At the PBE level, Ni2CoTm2 [Cmce, #64] shows a formation energy of -0.4 eV per atom.
According to PBE, ordered W0.75Mo0.25O3 [P4, #75] (-1% uniaxial strain along [001]) has a volume of 14 Å³ per atom.
At the PET-OMAD-S+D3(BJ) (machine-learned potential) level, ordered Cd0.25Mg0.75Se [Amm2, #38] shows a volume of 27 Å³ per atom.
At the PBE level, YCd2 [P6/mmm] shows a density of states within about 0.2 eV of the Fermi level of 0.720 states/eV per atom and a mean Fermi velocity of 5.310 10⁵ m/s.
At the LAK level, vanadyl molybdate (VMoO5) [Amm2, #38] shows a density of states within about 0.2 eV of the Fermi level of 0.200 states/eV per atom, a spin polarisation near the Fermi level of 72.90 % and a largest spin moment on one atom of 0.755 μB. As measured, VMoO5 (P4/n) has an ordered moment of 0.41 μB (for V, 2 K, neutron powder diffraction).
According to PBEsol, Na4BN2Cl [P4/mmm] has a density of 1.336 g/cm³, a mean distance to the nearest neighbour of 2.066 Å, a lattice constant a of 4.792 Å, a lattice constant c of 8.998 Å and a mean distance from the Na site to its 2 nearest neighbours of 2.402 Å.
According to r2SCAN+rVV10, MgSnO2 [P4mm] has a hole mass (harmonic mean over directions) of 1.598 m_e.
According to PBEsol, CdNi3Ge4O8 [Pm, #6] (remark: not the ground state) has a density of states within about 0.4 eV of the Fermi level of 0.365 states/eV per atom, a spin polarisation near the Fermi level of -63.78 % and a largest spin moment on one atom of 1.542 μB.
According to GFN1-xTB (tight binding), wurtzite AlP [P63mc] (+3% uniaxial strain along [11-20], other dimensions held) has an energy relative to the unstrained cell of 6.915 meV/atom and a uniaxial stress, positive in tension of 3.305 GPa.
According to SCAN, Pb2TiSnO6 [I4/m] (remark: doubtful) has a hole mass (harmonic mean over directions) of 0.650 m_e.
According to r2SCAN+rVV10, SnSiO4 [Cmmm] has a hole mass (harmonic mean over directions) of 1.347 m_e.
According to PBEsol, Pd4PtCo4Fe3 [Pmm2, #25] (-2.25% biaxial strain in the (010) plane) has a longest distance from Pd to its first shell of neighbours of 2.649 Å and a strain normal to the (010) plane of 2.645 %.
According to PBE+D3(BJ)-ATM, ScLiS2 [R-3m, #166] (-3% biaxial strain in the (0001) plane) has a volume of 16 Å³ per atom.
According to rVV10, ordered W0.25Mo0.75O3 [Pm, #6] (-1.2% biaxial strain in the (001) plane) has an energy relative to the unstrained cell of 2.967 meV/atom and a mean in-plane stress, positive in tension of -3.093 GPa.
At the PBE level, Al2MnNi [P4/mmm] (-4.5% biaxial strain in the (100) plane) shows a net magnetic moment of 0.5 μB per atom. Experimentally, unstrained Ni0.5Mn0.5Al (alloy, Pm-3m) has a saturation moment per atom of 0.385 μB (4 K, vibrating sample magnetometry).
According to rev-vdW-DF2, SbMnSe3 [C2/m, #12] has a density of 5.723 g/cm³, a mean distance to the nearest neighbour of 2.528 Å, a lattice constant a of 6.748 Å, a lattice constant b of 11.39 Å, a lattice constant c of 6.567 Å and a β of the conventional cell of 108.0 °.